Relaxed structures from a DFT study of Ag on Al's site in AlP (F-43m)

They can include metastable forms and reference structures, such as a clean host or a free molecule. Learned potentials proposed many of the starting structures, and made any amorphous part.

A periodic cell (AgAl26P27, charge -2), relaxed in r2SCAN:
54
Lattice="-8.2175 0 8.2175 0 8.2175 8.2175 -8.2175 8.2175 0" pbc="T T T"
P -4.11 4.117 4.109
P -6.848 6.848 4.099
P -9.592 9.591 4.102
Al -5.485 5.485 5.487
Al -8.217 8.216 5.464
Al -10.954 10.956 5.482
P -6.845 4.098 6.847
P -9.588 6.849 6.848
P -4.098 6.848 6.85
P -12.335 9.591 6.842
P -6.848 9.588 6.849
P -9.589 12.338 6.846
Ag -8.221 0.051 8.212
Al -8.216 5.462 8.217
Al -10.972 8.217 8.217
Al -5.464 8.215 8.219
Al -8.217 10.971 8.218
Al -13.707 10.94 8.26
Al -10.937 13.711 8.261
P -9.587 4.101 9.59
P -12.337 6.848 9.586
P -6.848 6.848 9.588
P -15.012 9.637 9.642
P -9.586 9.588 9.586
P -4.101 9.589 9.592
P -12.324 12.328 9.582
P -6.847 12.339 9.589
P -9.625 15.027 9.628
Al -10.951 5.484 10.95
Al -13.71 8.255 10.942
Al -16.394 10.94 10.946
Al -8.259 13.712 10.939
Al -10.942 16.392 10.944
Al -8.216 8.217 10.973
Al -10.964 10.958 10.969
Al -5.481 10.955 10.952
Al -13.689 13.682 10.964
P -9.585 6.846 12.335
P -12.325 9.577 12.328
P -6.841 9.591 12.335
P -15.072 12.328 12.327
P -9.578 12.327 12.326
P -12.325 15.067 12.326
Al -10.94 8.253 13.711
Al -8.256 10.939 13.709
Al -13.685 10.96 13.688
Al -16.392 13.711 13.715
Al -10.961 13.68 13.691
Al -13.708 16.391 13.709
P -9.642 9.64 15.01
P -15.025 15.026 15.025
P -12.325 12.327 15.074
Al -10.943 10.94 16.397
Al -13.714 13.711 16.393

A periodic cell (AgAl26P27), relaxed in r2SCAN:
54
Lattice="-8.2175 0 8.2175 0 8.2175 8.2175 -8.2175 8.2175 0" pbc="T T T"
Al -2.694 0.031 2.72
Al -2.77 5.475 2.722
Al -8.176 5.432 2.789
Al -5.506 8.247 2.75
P -4.12 4.098 4.109
P -6.838 6.842 4.13
P -9.57 9.597 4.115
Al -0.059 5.434 5.427
Al -2.77 2.71 5.475
Al -10.964 5.497 5.487
Al -5.467 5.477 5.495
Al -8.21 8.215 5.485
P -6.862 4.122 6.849
P -4.084 6.851 6.847
P -6.839 9.591 6.848
P -9.605 12.284 6.834
P -9.598 6.868 6.853
P -12.369 9.586 6.867
Al -5.525 2.747 8.245
Al -8.227 5.49 8.217
Al -10.988 8.213 8.224
Al -5.462 8.213 8.208
Ag -0.015 8.226 8.218
Al -8.226 10.937 8.218
Al -10.944 13.676 8.198
Al -5.506 13.68 8.234
P -9.596 4.121 9.581
P -12.367 6.854 9.587
P -6.855 6.87 9.577
P -9.614 9.589 9.586
P -4.082 9.584 9.566
P -12.34 12.338 9.589
P -6.847 12.287 9.598
P -15.06 9.627 9.664
P -9.566 14.938 9.65
Al -5.489 5.5 10.945
Al -8.207 2.771 10.959
Al -8.241 8.215 10.95
Al -5.463 10.929 10.955
Al -10.976 10.961 10.962
P -9.618 6.843 12.302
P -12.336 9.589 12.323
P -6.878 9.597 12.316
P -15.055 12.341 12.317
P -9.614 12.339 12.333
P -12.337 15.086 12.326
Al -10.948 8.249 13.683
Al -5.542 8.249 13.717
Al -13.694 10.961 13.687
Al -8.246 10.983 13.691
P -9.614 9.629 14.989
P -15.106 14.939 15.002
P -12.336 12.341 15.058
Al -10.933 10.966 16.4

A periodic cell (AgAl26P27, atomic moments summing to 1.1 μB), relaxed in r2SCAN:
54
Lattice="-8.2175 0 8.2175 0 8.2175 8.2175 -8.2175 8.2175 0" pbc="T T T"
Al -5.462 5.483 0.022
Al -2.746 0.038 2.747
Al -5.479 2.744 2.736
Al -2.727 5.452 2.73
Al -8.206 10.943 2.746
Al -8.196 5.481 2.759
Al -5.441 8.203 2.778
P -4.108 4.106 4.109
P -6.837 6.846 4.133
P -9.582 9.593 4.124
Al -5.473 0.038 5.469
Al -2.736 2.747 5.483
Al -10.953 5.479 5.484
Al -5.486 5.453 5.492
Al -8.213 8.215 5.488
P -4.125 6.851 6.837
P -9.585 12.336 6.849
P -6.858 4.082 6.854
P -9.583 6.845 6.853
P -12.314 9.592 6.852
P -6.848 9.596 6.85
Ag -8.223 0.086 8.215
Al -8.218 5.461 8.217
Al -2.749 5.489 8.195
Al -10.95 8.214 8.221
Al -5.483 8.215 8.215
Al -13.694 10.94 8.227
Al -8.216 10.963 8.219
P -9.579 4.081 9.578
P -12.305 6.847 9.599
P -6.854 6.847 9.58
P -9.587 9.596 9.585
P -4.117 9.595 9.58
P -12.324 12.336 9.59
P -6.847 12.335 9.588
P -9.632 15.016 9.649
P -14.969 9.596 9.69
Al -8.22 8.216 10.949
Al -5.484 5.482 10.95
Al -10.955 10.96 10.958
P -9.598 6.851 12.306
P -12.326 9.606 12.325
P -6.855 9.596 12.313
P -15.061 12.337 12.33
P -9.592 12.339 12.321
P -12.327 15.065 12.326
Al -8.239 5.488 13.682
Al -10.985 8.218 13.665
Al -8.242 10.944 13.688
Al -13.694 10.959 13.698
P -9.678 9.607 14.968
P -15.009 15.017 15.017
P -12.331 12.337 15.063
Al -10.959 10.942 16.412

A periodic cell (AgAl26P27, charge +2), relaxed in r2SCAN:
54
Lattice="-8.2175 0 8.2175 0 8.2175 8.2175 -8.2175 8.2175 0" pbc="T T T"
Al -5.488 2.768 2.732
Al -2.725 5.433 2.726
Al -2.767 0.091 2.765
Al -8.179 5.5 2.765
Al -5.401 8.159 2.817
Al -8.225 10.936 2.759
P -4.106 4.099 4.109
P -9.579 9.59 4.144
P -6.835 6.839 4.151
Al -5.453 0.089 5.446
Al -2.803 8.17 5.413
Al -2.731 2.766 5.489
Al -5.491 5.431 5.492
Al -10.941 5.492 5.495
Al -8.208 8.214 5.504
Al -5.487 10.956 5.492
P -4.151 6.842 6.833
P -6.865 4.059 6.86
P -9.573 6.84 6.861
P -12.295 9.587 6.855
P -6.856 9.603 6.856
P -9.58 12.352 6.853
Ag -8.215 0.117 8.223
Al -8.216 5.455 8.218
Al -2.758 5.51 8.169
Al -10.932 8.213 8.226
Al -5.502 8.216 8.21
Al -13.681 10.935 8.203
Al -2.751 10.933 8.222
Al -8.216 10.978 8.218
Al -13.673 5.503 8.258
P -9.57 4.059 9.573
P -12.285 6.839 9.599
P -6.862 6.843 9.572
P -9.58 9.602 9.578
P -4.143 9.593 9.579
P -12.323 12.334 9.601
P -6.853 12.352 9.58
P -14.935 9.538 9.723
P -9.64 15.053 9.65
Al -5.497 5.497 10.94
Al -8.225 8.216 10.932
Al -10.945 10.955 10.947
P -9.6 6.842 12.285
P -12.324 9.618 12.33
P -6.859 9.593 12.293
P -15.051 12.335 12.333
P -9.603 12.335 12.319
P -12.325 15.049 12.325
Al -8.259 5.508 13.674
Al -8.222 10.938 13.677
P -9.701 9.54 14.944
P -15.005 15.056 15.01
P -12.328 12.33 15.053

A periodic cell (AgAl26P27, charge -1, atomic moments summing to 0.6 μB), relaxed in r2SCAN:
54
Lattice="-8.2175 0 8.2175 0 8.2175 8.2175 -8.2175 8.2175 0" pbc="T T T"
Al -2.707 0.006 2.713
P -4.108 4.11 4.108
P -6.84 6.849 4.105
P -9.574 9.595 4.101
Al -5.509 0.005 5.506
Al -10.957 5.482 5.479
Al -5.481 5.478 5.485
Al -8.21 8.216 5.47
Al -10.966 10.938 5.473
Al -8.223 13.681 5.473
P -4.099 6.849 6.842
P -9.586 6.858 6.849
P -6.84 9.593 6.842
P -9.595 12.305 6.838
P -6.85 4.11 6.851
P -12.339 9.591 6.862
Ag -8.219 0.041 8.215
Al -8.217 5.476 8.22
Al -10.967 8.214 8.225
Al -5.465 8.215 8.211
Al -8.218 10.95 8.218
Al -10.954 13.682 8.213
Al -5.48 13.683 8.222
Al -13.711 10.959 8.257
P -9.585 4.109 9.586
P -12.338 6.851 9.593
P -6.845 6.859 9.586
P -15.011 9.635 9.649
P -9.595 9.593 9.594
P -4.096 9.592 9.575
P -12.326 12.34 9.589
P -6.84 12.305 9.595
P -9.607 14.975 9.616
Al -10.954 5.48 10.949
Al -16.396 10.962 10.947
Al -5.474 5.484 10.96
Al -8.224 8.213 10.965
Al -13.703 8.253 10.954
Al -5.47 10.938 10.963
Al -10.966 10.966 10.97
Al -8.211 13.681 10.962
P -9.595 6.848 12.331
P -12.325 9.587 12.327
P -6.861 9.593 12.334
P -15.061 12.34 12.326
P -9.588 12.34 12.328
P -12.325 15.086 12.328
Al -10.949 8.253 13.701
Al -13.682 10.965 13.686
Al -8.254 10.961 13.708
P -9.641 9.637 15.004
P -15.045 14.974 15.037
P -12.325 12.34 15.066
Al -10.94 10.958 16.397

A periodic cell (AgAl26P27, charge +1, atomic moments summing to 0.5 μB), relaxed in r2SCAN:
54
Lattice="-8.2175 0 8.2175 0 8.2175 8.2175 -8.2175 8.2175 0" pbc="T T T"
Al -5.465 5.473 0.044
Al -2.737 0.065 2.74
Al -5.476 2.737 2.744
Al -0.005 2.749 2.746
Al -2.739 5.461 2.738
Al -8.18 5.466 2.775
Al -5.449 8.208 2.783
P -4.114 4.103 4.113
P -6.839 6.845 4.134
P -9.577 9.595 4.126
Al -5.492 0.066 5.481
Al -2.749 2.742 5.481
Al -10.951 5.5 5.491
Al -5.482 5.463 5.492
Al -0.046 5.476 5.459
Al -8.21 8.217 5.492
Al -5.482 10.964 5.484
P -4.123 6.855 6.84
P -6.867 4.099 6.852
P -9.588 6.862 6.858
P -12.327 9.593 6.865
P -6.85 9.6 6.851
P -9.594 12.319 6.85
Ag -8.229 0.046 8.22
Al -5.493 2.743 8.216
Al -8.223 5.481 8.218
Al -2.757 5.482 8.182
Al -10.96 8.217 8.231
Al -5.487 8.22 8.211
Al -8.222 10.956 8.223
P -9.585 4.099 9.578
P -12.318 6.847 9.603
P -6.862 6.863 9.58
P -9.599 9.6 9.589
P -4.115 9.595 9.569
P -12.339 12.337 9.6
P -6.849 12.315 9.595
P -14.99 9.591 9.685
P -9.621 14.984 9.653
Al -5.497 5.502 10.945
Al -8.234 8.221 10.95
Al -10.964 10.964 10.96
P -9.604 6.851 12.311
P -12.334 9.61 12.329
P -6.871 9.598 12.318
P -15.056 12.339 12.327
P -9.609 12.342 12.327
P -12.333 15.072 12.327
Al -10.985 8.227 13.668
Al -8.245 10.966 13.692
P -9.66 9.597 14.982
P -15.024 14.988 15.024
P -12.329 12.341 15.056
Al -10.954 10.96 16.418

A periodic cell (AgAl26P27, charge +1, atomic moments summing to 1.6 μB), relaxed in r2SCAN:
54
Lattice="-8.2175 0 8.2175 0 8.2175 8.2175 -8.2175 8.2175 0" pbc="T T T"
Al -2.759 2.751 0.038
Al -5.467 5.452 0.03
Al -5.481 2.746 2.736
Al -0.053 2.75 2.749
Al -2.76 5.482 2.74
Al -2.768 0.035 2.76
Al -8.197 5.454 2.767
Al -5.474 8.197 2.762
P -4.119 4.112 4.107
P -6.862 6.852 4.124
P -9.601 9.589 4.123
Al -0.042 5.456 5.45
Al -5.466 0.033 5.455
Al -8.179 2.748 5.466
Al -2.755 2.744 5.476
Al -10.953 5.474 5.493
Al -5.476 5.483 5.474
Al -8.229 8.218 5.49
Al -2.762 8.201 5.453
Al -5.495 10.943 5.478
P -6.852 4.128 6.844
P -4.119 6.858 6.847
P -12.327 9.587 6.846
P -9.596 12.32 6.845
P -9.596 6.851 6.853
P -6.86 9.589 6.85
Al -5.474 2.754 8.177
Al -8.227 5.483 8.216
Al -2.769 5.456 8.184
Al -10.962 8.216 8.218
Al -5.492 8.217 8.213
Al -8.229 10.95 8.216
Ag -8.224 16.421 8.218
P -9.601 4.128 9.588
P -12.336 6.856 9.583
P -6.86 6.853 9.578
P -9.597 9.588 9.583
P -4.128 9.587 9.586
P -15.012 9.651 9.649
P -12.339 12.318 9.601
P -6.862 12.319 9.586
P -9.666 14.993 9.662
Al -5.501 5.48 10.941
Al -8.225 8.219 10.943
Al -10.959 10.943 10.957
P -9.595 6.853 12.309
P -12.337 9.597 12.325
P -6.85 9.588 12.308
P -15.066 12.318 12.313
P -9.603 12.314 12.339
P -12.334 15.039 12.325
P -9.653 9.65 15.003
P -15.003 14.991 14.989
P -12.333 12.314 15.052

A periodic cell (AgAl63P64, charge -2), relaxed in r2SCAN:
128
Lattice="-10.9567 0 10.9567 0 10.9567 10.9567 -10.9567 10.9567 0" pbc="T T T"
P -4.109 4.11 4.108
P -6.85 6.851 4.107
P -9.588 9.587 4.096
P -12.33 12.329 4.098
Al -5.479 5.481 5.478
Al -8.228 8.229 5.469
Al -10.958 10.957 5.454
Al -13.687 13.688 5.47
P -6.849 4.11 6.848
P -9.586 6.845 6.842
P -4.109 6.851 6.849
P -12.325 9.59 6.844
P -6.843 9.588 6.842
P -15.07 12.329 6.844
P -9.59 12.325 6.844
P -12.327 15.073 6.843
Al -8.228 5.471 8.227
Al -10.959 8.212 8.212
Al -5.47 8.229 8.228
Al -13.701 10.954 8.213
Al -8.212 10.959 8.212
Al -16.443 13.688 8.227
Al -10.954 13.702 8.212
Al -13.686 16.445 8.227
P -9.585 4.098 9.585
P -12.324 6.844 9.589
P -6.843 6.845 9.586
P -15.07 9.59 9.589
P -9.586 9.587 9.586
P -4.097 9.587 9.588
P -17.816 12.329 9.583
P -12.328 12.329 9.586
P -6.844 12.324 9.59
P -15.07 15.073 9.586
P -9.59 15.071 9.589
P -12.328 17.818 9.586
Ag -10.959 0.031 10.954
Al -10.956 5.453 10.957
Al -13.701 8.212 10.954
Al -8.213 8.212 10.959
Al -16.46 10.957 10.956
Al -10.957 10.957 10.957
Al -5.454 10.956 10.958
Al -19.188 13.68 10.996
Al -13.702 13.702 10.959
Al -8.212 13.702 10.954
Al -16.435 16.436 10.972
Al -10.957 16.46 10.956
Al -13.678 19.191 10.998
P -12.328 4.098 12.328
P -15.071 6.845 12.327
P -9.589 6.844 12.324
P -17.817 9.587 12.325
P -12.328 9.587 12.328
P -6.844 9.589 12.325
P -15.069 12.324 12.323
P -9.586 12.329 12.328
P -4.098 12.328 12.33
P -17.795 15.076 12.322
P -12.324 15.071 12.324
P -6.843 15.073 12.326
P -15.075 17.796 12.324
P -9.586 17.818 12.327
P -20.491 12.38 12.38
P -12.372 20.5 12.372
Al -13.686 5.471 13.686
Al -16.444 8.229 13.686
Al -10.954 8.212 13.701
Al -19.19 10.994 13.68
Al -13.702 10.959 13.702
Al -8.213 10.954 13.701
Al -21.875 13.68 13.682
Al -16.445 13.696 13.698
Al -10.959 13.702 13.701
Al -5.47 13.688 13.686
Al -19.172 16.425 13.698
Al -13.699 16.443 13.7
Al -8.228 16.445 13.685
Al -16.427 19.17 13.7
Al -10.998 19.192 13.678
Al -13.68 21.872 13.68
P -12.328 6.845 15.07
P -15.071 9.588 15.071
P -9.589 9.589 15.07
P -17.796 12.323 15.074
P -12.323 12.324 15.07
P -6.844 12.329 15.069
P -20.549 15.076 15.075
P -15.064 15.061 15.065
P -9.587 15.073 15.07
P -17.806 17.803 15.065
P -12.324 17.796 15.075
P -15.076 20.548 15.076
Al -13.686 8.229 16.444
Al -16.435 10.976 16.435
Al -19.172 13.696 16.425
Al -13.697 13.696 16.446
Al -8.227 13.688 16.443
Al -21.898 16.436 16.435
Al -16.434 16.43 16.436
Al -10.973 16.436 16.435
Al -19.171 19.17 16.444
Al -13.699 19.17 16.427
Al -16.435 21.902 16.435
Al -10.955 10.956 16.46
P -12.326 9.586 17.816
P -15.074 12.322 17.796
P -9.583 12.329 17.816
P -17.806 15.062 17.806
P -12.321 15.075 17.795
P -20.547 17.796 17.795
P -15.064 17.803 17.806
P -17.794 20.548 17.794
Al -13.68 10.993 19.19
Al -16.425 13.696 19.173
Al -10.994 13.68 19.189
Al -19.171 16.443 19.171
Al -13.697 16.424 19.173
Al -21.872 19.191 19.192
Al -16.443 19.17 19.171
Al -19.19 21.872 19.19
P -12.38 12.38 20.49
P -15.075 15.075 20.549
P -17.795 17.796 20.546
P -20.498 20.499 20.498
Al -13.681 13.681 21.876
Al -16.435 16.436 21.897
Al -19.192 19.192 21.872

A periodic cell (AgAl63P64, atomic moments summing to 1.1 μB), relaxed in r2SCAN:
128
Lattice="-10.9567 0 10.9567 0 10.9567 10.9567 -10.9567 10.9567 0" pbc="T T T"
Al -8.208 8.224 0.024
Al -2.741 0.024 2.741
Al -8.215 5.473 2.741
Al -2.729 5.453 2.729
Al -5.466 8.202 2.742
Al -10.94 13.677 2.742
Al -10.935 8.221 2.754
Al -8.171 10.949 2.788
P -4.107 4.1 4.108
P -6.845 6.841 4.112
P -9.571 9.582 4.129
P -12.32 12.325 4.118
Al -5.479 0.012 5.477
Al -5.477 5.468 5.479
Al -0.001 5.477 5.479
Al -13.693 8.219 5.482
Al -8.214 8.201 5.492
Al -2.74 8.203 5.468
Al -10.952 10.95 5.486
Al -5.478 10.949 5.478
Al -13.693 13.694 5.482
Al -8.213 13.694 5.483
P -6.849 4.1 6.848
P -4.11 6.842 6.846
P -6.847 9.58 6.849
P -12.325 15.066 6.849
P -9.588 6.832 6.855
P -12.323 9.583 6.854
P -15.063 12.324 6.851
P -9.585 12.325 6.852
Al -8.218 0.025 8.213
Al -8.227 5.454 8.227
Al -2.74 5.475 8.217
Al -16.433 8.22 8.221
Al -10.956 8.205 8.22
Al -5.487 8.204 8.216
Al -0.023 8.227 8.207
Al -8.217 10.95 8.218
Al -13.693 10.953 8.221
Al -16.433 13.694 8.221
Al -10.955 13.696 8.219
Al -5.483 13.695 8.212
Al -8.221 16.442 8.221
P -9.597 4.078 9.592
P -12.325 6.836 9.588
P -6.855 6.834 9.586
P -15.061 9.583 9.591
P -9.589 9.581 9.587
P -4.123 9.588 9.57
P -17.798 12.324 9.593
P -12.325 12.326 9.588
P -6.851 12.326 9.585
P -15.065 15.066 9.588
P -9.588 15.07 9.588
P -12.328 17.806 9.584
Al -2.745 8.229 10.933
Ag -10.962 0.092 10.952
Al -10.957 5.458 10.956
Al -5.479 5.477 10.955
Al -13.693 8.205 10.957
Al -8.222 8.207 10.955
Al -16.43 10.95 10.962
Al -10.957 10.952 10.956
Al -5.483 10.951 10.951
Al -19.177 13.674 10.973
Al -13.695 13.695 10.958
Al -8.218 13.696 10.955
Al -10.956 16.44 10.957
Al -5.479 16.433 10.955
P -12.32 4.077 12.318
P -15.059 6.832 12.326
P -9.59 6.837 12.323
P -17.787 9.583 12.343
P -12.326 9.581 12.324
P -6.854 9.584 12.32
P -15.063 12.326 12.327
P -9.589 12.327 12.323
P -4.114 12.326 12.317
P -17.799 15.066 12.33
P -12.326 15.07 12.325
P -6.848 15.066 12.324
P -15.065 17.812 12.322
P -9.584 17.804 12.331
P -20.448 12.323 12.428
P -12.367 20.494 12.379
Al -10.958 8.207 13.691
Al -5.483 8.22 13.69
Al -13.696 10.95 13.695
Al -8.221 10.954 13.691
Al -16.431 13.693 13.7
Al -10.958 13.696 13.694
Al -5.479 13.694 13.691
Al -19.174 16.431 13.697
Al -13.693 16.442 13.692
P -12.327 6.834 15.058
P -15.065 9.581 15.065
P -9.592 9.584 15.058
P -17.777 12.333 15.094
P -12.329 12.326 15.061
P -6.851 12.326 15.06
P -20.539 15.068 15.074
P -15.064 15.075 15.06
P -9.589 15.067 15.065
P -17.806 17.807 15.064
P -12.325 17.808 15.067
P -15.067 20.543 15.065
Al -8.223 8.22 16.429
Al -10.961 10.952 16.428
Al -13.701 13.696 16.429
Al -8.222 13.694 16.431
Al -16.436 16.437 16.434
Al -10.959 16.433 16.434
P -12.342 9.587 17.787
P -15.096 12.335 17.773
P -9.596 12.328 17.796
P -17.809 15.075 17.807
P -12.333 15.072 17.791
P -20.547 17.811 17.804
P -15.068 17.808 17.803
P -17.806 20.544 17.803
Al -13.741 10.963 19.127
Al -10.985 13.682 19.167
Al -13.699 16.432 19.17
P -12.421 12.334 20.443
P -15.076 15.071 20.537
P -17.805 17.81 20.546
P -20.495 20.494 20.499
Al -13.697 13.679 21.885

A periodic cell (AgAl63P64, charge -1, atomic moments summing to 0.6 μB), relaxed in r2SCAN:
128
Lattice="-10.9567 0 10.9567 0 10.9567 10.9567 -10.9567 10.9567 0" pbc="T T T"
Al -5.485 8.22 2.736
Al -13.654 10.956 2.701
P -4.106 4.105 4.106
P -6.848 6.842 4.109
P -9.579 9.584 4.104
P -12.312 12.331 4.096
Al -5.479 5.47 5.478
Al -13.691 8.219 5.473
Al -8.219 8.219 5.476
Al -2.74 8.219 5.48
Al -10.951 10.953 5.463
Al -13.69 13.683 5.467
P -9.586 6.846 6.846
P -4.111 6.842 6.846
P -12.324 9.591 6.845
P -6.841 9.585 6.843
P -15.069 12.325 6.848
P -9.584 12.325 6.842
P -12.326 15.059 6.839
P -6.852 4.104 6.85
Al -8.226 5.471 8.226
Al -16.443 8.219 8.222
Al -10.957 8.215 8.214
Al -5.473 8.22 8.22
Al -13.698 10.953 8.217
Al -8.211 10.956 8.212
Al -16.451 13.682 8.226
Al -10.954 13.693 8.212
Al -13.702 16.417 8.212
Al -10.964 19.156 8.212
P -9.591 4.106 9.589
P -6.845 6.846 9.585
P -12.326 6.852 9.588
P -15.071 9.59 9.59
P -9.585 9.589 9.585
P -4.099 9.585 9.578
P -17.824 12.329 9.602
P -12.328 12.327 9.586
P -6.841 12.325 9.585
P -15.077 15.058 9.588
P -9.585 15.064 9.584
P -12.336 17.78 9.576
Al -13.692 19.16 10.95
Ag -10.956 0.037 10.956
Al -10.957 5.47 10.957
Al -13.701 8.215 10.957
Al -8.213 8.216 10.956
Al -16.454 10.953 10.962
Al -10.957 10.956 10.956
Al -5.46 10.953 10.951
Al -19.191 13.701 10.998
Al -13.703 13.693 10.96
Al -8.211 13.693 10.953
Al -16.437 16.435 10.962
Al -10.957 16.432 10.956
Al -8.222 19.16 10.962
P -12.324 4.106 12.324
P -15.07 6.846 12.328
P -9.588 6.852 12.325
P -17.816 9.586 12.334
P -12.329 9.589 12.328
P -6.843 9.591 12.322
P -15.073 12.325 12.329
P -9.587 12.327 12.326
P -4.091 12.33 12.311
P -17.795 15.084 12.329
P -12.329 15.064 12.328
P -6.838 15.058 12.325
P -15.071 17.799 12.322
P -9.579 17.78 12.335
P -12.34 20.446 12.349
P -20.489 12.38 12.392
Al -13.689 5.471 13.687
Al -10.958 8.215 13.699
Al -5.471 8.22 13.691
Al -19.179 10.993 13.696
Al -13.704 10.956 13.701
Al -8.216 10.953 13.696
Al -21.874 13.705 13.689
Al -16.443 13.7 13.702
Al -10.961 13.693 13.701
Al -5.465 13.682 13.687
Al -19.171 16.44 13.7
Al -13.697 16.439 13.698
Al -8.213 16.417 13.7
Al -10.949 19.156 13.7
P -12.33 6.846 15.067
P -15.074 9.585 15.07
P -9.591 9.59 15.068
P -17.792 12.328 15.08
P -12.33 12.324 15.07
P -6.847 12.325 15.065
P -20.54 15.086 15.079
P -15.067 15.071 15.066
P -9.589 15.059 15.074
P -17.802 17.819 15.067
P -12.323 17.797 15.074
P -15.053 20.553 15.053
Al -8.222 8.219 16.44
Al -16.436 10.97 16.435
Al -10.963 10.952 16.449
Al -5.479 10.955 16.435
Al -19.169 13.701 16.429
Al -13.701 13.7 16.442
Al -8.225 13.682 16.446
Al -21.91 16.435 16.433
Al -16.435 16.442 16.435
Al -10.962 16.435 16.436
P -12.336 9.584 17.809
P -15.079 12.327 17.79
P -9.603 12.33 17.817
P -17.803 15.071 17.804
P -12.33 15.086 17.791
P -20.547 17.796 17.795
P -15.068 17.818 17.803
P -17.818 20.553 17.816
Al -13.692 10.992 19.174
Al -8.261 10.955 19.212
Al -16.427 13.7 19.169
Al -10.997 13.704 19.182
Al -19.173 16.439 19.171
Al -13.7 16.439 19.17
P -12.382 12.379 20.479
P -15.076 15.083 20.541
P -17.8 17.798 20.547
P -20.531 20.445 20.52
Al -13.681 13.7 21.872
Al -16.434 16.435 21.907

A periodic cell (AgAl63P64, charge +1, atomic moments summing to 1.6 μB), relaxed in r2SCAN:
128
Lattice="-10.9567 0 10.9567 0 10.9567 10.9567 -10.9567 10.9567 0" pbc="T T T"
Al -2.753 2.752 0.031
Al -5.477 5.472 0.012
Al -8.199 8.196 0.022
Al -5.485 2.744 2.745
Al -8.213 5.472 2.744
Al -2.747 5.484 2.746
Al -5.475 8.213 2.745
Al -2.759 0.021 2.76
Al -0.03 2.753 2.755
Al -10.937 8.196 2.76
Al -8.202 10.934 2.757
P -4.11 4.108 4.111
P -6.848 6.847 4.11
P -9.588 9.585 4.118
P -12.33 12.324 4.12
Al -5.477 0.013 5.479
Al -8.21 2.743 5.472
Al -2.745 2.743 5.485
Al -10.944 5.471 5.482
Al -5.478 5.479 5.479
Al -0.013 5.473 5.476
Al -13.69 8.213 5.49
Al -8.211 8.213 5.485
Al -2.745 8.213 5.471
Al -10.957 10.952 5.491
Al -5.478 10.951 5.479
Al -8.221 13.685 5.484
P -6.845 4.108 6.847
P -9.586 6.847 6.848
P -4.108 6.847 6.847
P -6.847 9.588 6.848
P -15.065 12.325 6.849
P -12.328 15.064 6.848
P -12.326 9.584 6.854
P -9.589 12.323 6.854
Al -8.196 0.021 8.198
Al -5.471 2.743 8.213
Al -10.925 2.752 8.203
Al -13.689 5.477 8.225
Al -8.208 5.484 8.211
Al -2.743 5.472 8.213
Al -16.425 8.213 8.223
Al -10.953 8.216 8.221
Al -5.482 8.213 8.211
Al -0.021 8.196 8.196
Al -2.753 10.932 8.201
Al -13.695 10.956 8.22
Al -8.219 10.951 8.22
Al -10.962 13.691 8.219
Al -5.482 13.685 8.22
Al -8.221 16.422 8.22
P -9.583 4.12 9.585
P -12.325 6.85 9.589
P -6.845 6.848 9.586
P -15.061 9.585 9.588
P -9.587 9.585 9.589
P -4.116 9.585 9.587
P -17.792 12.324 9.585
P -12.326 12.323 9.589
P -6.852 12.324 9.588
P -15.064 15.064 9.586
P -9.589 15.058 9.588
P -12.326 17.795 9.586
Al -8.201 2.752 10.927
Al -5.478 5.473 10.944
Al -2.757 8.197 10.934
Al -10.956 5.488 10.957
Al -13.695 8.215 10.96
Al -8.217 8.216 10.954
Al -16.423 10.952 10.958
Al -10.957 10.954 10.957
Al -5.489 10.953 10.956
Al -13.694 13.692 10.954
Al -8.219 13.691 10.96
Al -10.957 16.422 10.957
Ag -10.954 21.892 10.959
P -12.328 4.12 12.329
P -15.068 6.848 12.327
P -9.587 6.851 12.325
P -17.798 9.585 12.326
P -12.326 9.585 12.325
P -6.851 9.585 12.326
P -15.061 12.324 12.326
P -9.587 12.322 12.326
P -4.12 12.324 12.33
P -17.8 15.064 12.332
P -12.324 15.058 12.327
P -6.849 15.063 12.327
P -15.07 17.793 12.334
P -9.588 17.794 12.327
P -20.484 12.39 12.387
P -12.397 20.475 12.397
Al -8.223 5.479 13.69
Al -10.959 8.216 13.694
Al -5.487 8.214 13.692
Al -13.695 10.951 13.694
Al -8.217 10.956 13.695
Al -16.43 13.685 13.696
Al -10.952 13.691 13.695
Al -13.691 16.422 13.696
P -12.327 6.848 15.065
P -15.067 9.587 15.065
P -9.587 9.585 15.06
P -17.802 12.326 15.07
P -12.324 12.323 15.061
P -6.847 12.325 15.065
P -20.538 15.064 15.068
P -15.065 15.059 15.069
P -9.585 15.064 15.065
P -17.804 17.796 15.065
P -12.331 17.792 15.076
P -15.073 20.53 15.075
Al -8.221 8.214 16.424
Al -10.955 10.953 16.423
Al -13.691 13.685 16.432
Al -16.434 16.428 16.436
P -12.325 9.584 17.795
P -15.067 12.325 17.802
P -9.582 12.324 17.794
P -17.804 15.059 17.804
P -12.33 15.062 17.804
P -20.537 17.793 17.796
P -15.064 17.795 17.807
P -17.796 20.53 17.796
P -12.384 12.387 20.486
P -15.067 15.062 20.54
P -17.798 17.792 20.538
P -20.473 20.474 20.472
